Computed values

| Crystal | Space group | System | lab value | Functional | Remark | Conduction band minimum below the vacuum level [eV] |
|---|---|---|---|---|---|---|
| dipotassium tritelluride | Pnma, No. 62 | (1 0 0) facet, Te-terminated, with K2Te beneath, from the bulk band edges | - | hybrid DFT (HSE06) | - | 3.93 |
| strontium diazide | Fddd, No. 70 | (0 0 1) facet, terminated by a half layer of N, with Sr beneath, from the bulk band edges | - | DFT (r2SCAN) | - | 3.50 |
| Zn3Sb4O6F6 | I-43m, No. 217 | (1 1 0) facet, Sb-terminated, with O2F (out of O2F2) and ZnSb2O2 beneath, from the bulk band edges | - | DFT (r2SCAN) | - | 2.84 |
| cubic perovskite CsHgF3 | Pm-3m | (210) surface, ending in half a plane of CsF over HgF2, from the bulk band edges | - | hybrid DFT (HSE06) | - | 3.98 |
| Sr2ZnAsP | Cmc21 | (010) surface, ending in Sr over P, from the bulk band edges | - | hybrid DFT (HSE06) | - | 1.48 |
| Ag3Cu3P2S8 | P1, No. 1 | (0 1 -1) facet, Ag-terminated, with S beneath, from the bulk band edges | - | DFT (r2SCAN) | - | 3.83 |
| NaCl-type strontium monotelluride | - | (1 1 0) facet, terminated by a half layer of SrTe, with SrTe beneath, from the bulk band edges | SrTe (Fm-3m): electron affinity 2.4 eV (temperature dependence of conductivity and thermionic emission) | r²SCAN+rVV10 | - | 2.65 |
| Ba3YScS6 | R-3c, No. 167 | (01-12) facet, terminated by a half layer of BaY, with S beneath, from the bulk band edges | - | hybrid DFT (HSE06) | - | 0.99 |
| anhydrous zinc sulfate | Pnma, No. 62 | (1 0 0) facet, terminated by a half layer of Zn, with 3 O beneath, from the bulk band edges | - | hybrid DFT (HSE06) | - | 2.17 |
| PbS | Pnma | (011) surface, ending in S over Pb, from the bulk band edges | PbS (Fm-3m): electron affinity 4.6 eV (300 K) | hybrid DFT (HSE06) | - | 3.41 |
| BaZrV2O8 | P-3m1, No. 164 | (10-12) facet, O-terminated, with O beneath, from the bulk band edges | - | hybrid DFT (HSE06) | - | 3.82 |
| Zn2SeS | P-4m2 | (100) surface, ending in ZnSe over ZnS, from the bulk band edges | - | DFT (r2SCAN) | - | 3.95 |
| AgInTeSe | I212121 | (101) surface, ending in Te over In, from the bulk band edges | - | hybrid DFT (HSE06) | - | 4.73 |
| Li3AuS2 | Ibam | (121) surface, ending in half a plane of Au over Li, from the bulk band edges | - | hybrid DFT (HSE06) | - | 2.13 |
| Mg2CdTeSe2 | Cmc2_1, No. 36 | (1 1 0) facet, MgSe-terminated, with CdTe beneath, from the bulk band edges | - | r²SCAN+rVV10 | - | 3.86 |
| Dy4B4O11F2 | C2/c, No. 15 | (2 0 -1) facet, terminated by BO (out of BOF), with F (out of BOF), O, O, O, B, DyO, Dy2O, DyO, B, O, O, O, BOF, BOF and O beneath, from the bulk band edges | - | hybrid DFT (HSE06) | 4f levels left out | 0.60 |